DFT results

Task: estimate the HISS result for fluorite-type LuH2 in Fm-3m (+4.5% shear strain between [001] and [110]) (remark: without LO-TO splitting).
Answer: highest Γ-point phonon frequency 1268 cm^-1
When unstrained LuH2 (Fm-3m) is measured, the highest zone-centre phonon is 1200 cm⁻¹ (powder, Raman spectroscopy).

Q: What does r²SCAN give for MgLaLuSiO6 in R3 (remark: without LO-TO splitting)?
A: The highest Γ-point phonon frequency is 764 cm^-1.